First-principles data

We ran r2SCAN on tetragonal AgBiF$_{4}$ in No. 123 and found that its formation energy is -2.12 eV per atom.
We ran r²SCAN+rVV10 on hexagonal MgTlBi in No. 189 and found that its formation energy is -0.12 eV per atom.
We ran r2SCAN on NiSbAs in Pmn21 and found that its formation energy is -0.23 eV per atom.
When monoclinic Ba$_{2}$Hg$_{3}$O$_{4}$I$_{2}$ in No. 12 is calculated with LDA, the formation energy is -1.42 eV per atom.
When cubic K$_{2}$NiI$_{6}$ in No. 225 is calculated with r²SCAN+rVV10, the formation energy is -0.78 eV per atom.
We ran r2SCAN on tetragonal Ag$_{8}$O$_{7}$ in No. 119 and found that its formation energy is -0.09 eV per atom.
We ran r2SCAN on rhombohedral SbCN$_{3}$ in No. 167 and found that its formation energy is 0.31 eV per atom.
We ran r2SCAN on hexagonal Sc$_{2}$Mn$_{3}$Ru in No. 194 and found that its formation energy is -0.27 eV per atom.
When rhombohedral Ti$_{3}$O in No. 166 is calculated with PBEsol, the formation energy is -1.37 eV per atom.
We ran BEEF-vdW on NiIn in P6/mmm and found that its formation energy is -0.16 eV per atom. In the lab, NiIn (P6/mmm) shows a formation enthalpy of -47.35 kJ/mol (298.15 K, experimental value quoted from Schmid).
We ran HSEsol on rhombohedral CsGeCl3 in R3m and found that its formation energy is -1.43 eV per atom.
We ran HSEsol on tetragonal LiCd$_{2}$AlS$_{4}$ in No. 121 and found that its formation energy is -1.09 eV per atom.
When orthorhombic LiBeCl$_{3}$ in No. 21 is calculated with r²SCAN0, the formation energy is -1.83 eV per atom.
When orthorhombic PbHfO$_{3}$ in No. 62 is calculated with r²SCAN+rVV10, the formation energy is -2.71 eV per atom.
We ran HSE06 on HfClF3 in C2/m and found that its formation energy is -3.31 eV per atom.
We ran r²SCAN+rVV10 on triclinic LiV$_{2}$F$_{7}$ in No. 2 and found that its formation energy is -3.23 eV per atom.
When monoclinic CsInSb$_{2}$ in No. 12 is calculated with r²SCAN+rVV10, the formation energy is -0.45 eV per atom.
We ran r2SCAN on monoclinic CoCrAs$_{2}$S$_{2}$ in No. 4 and found that its formation energy is -0.50 eV per atom.
When trigonal PbB$_{2}$O$_{3}$F$_{2}$ in No. 143 is calculated with r²SCAN+rVV10, the formation energy is -2.58 eV per atom.
We ran r2SCAN on A-type Dy$_{2}$O$_{3}$ and found that its formation energy is -3.86 eV per atom. As measured, Dy2O3 (Ia-3) has a formation enthalpy of -1863.1 kJ/mol (298 K).
We ran r2SCAN on antifluorite Rb$_{2}$O and found that its formation energy is -1.06 eV per atom. In experiments on it, the formation enthalpy is -78.9 kcal/mol (marked doubtful in source).
We ran r2SCAN on Ca3Fe2O6 in I4/mmm and found that its formation energy is -2.54 eV per atom.
When Ce2Os6B in Fm-3m is calculated with r2SCAN, the formation energy is -0.04 eV per atom.
We ran r2SCAN on monoclinic Li$_{3}$FeN$_{2}$ in No. 11 and found that its formation energy is -0.50 eV per atom.
When rhombohedral Mg$_{2}$VMoO$_{6}$ in No. 146 is calculated with r2SCAN, the formation energy is -2.57 eV per atom.
When orthorhombic Sr(OH)$_{2}$·2H$_{2}$O in No. 41 is calculated with r²SCAN+rVV10, the formation energy is -1.44 eV per atom.
We ran r2SCAN on orthorhombic BaPbHgF$_{6}$ in No. 44 and found that its formation energy is -2.77 eV per atom.
When hexagonal Sc$_{3}$Si$_{5}$ in No. 189 is calculated with r2SCAN, the formation energy is -0.63 eV per atom. Measurements on Sc3Si5 (AlB2 type, P6/mmm) find a formation enthalpy of -569 kJ/mol (298 K).
When YNiSn in F-43m (no spin) is calculated with r2SCAN, the formation energy is -0.63 eV per atom.
When rhombohedral RaHfF$_{6}$ in No. 166 is calculated with r²SCAN+rVV10, the formation energy is -4.17 eV per atom.
We ran r2SCAN on monoclinic Zn$_{2}$(OH)$_{4}$·3H$_{2}$O in No. 5 and found that its formation energy is -1.13 eV per atom.
When monoclinic LiAgCuO$_{2}$ in No. 12 is calculated with r2SCAN, the formation energy is -1.00 eV per atom.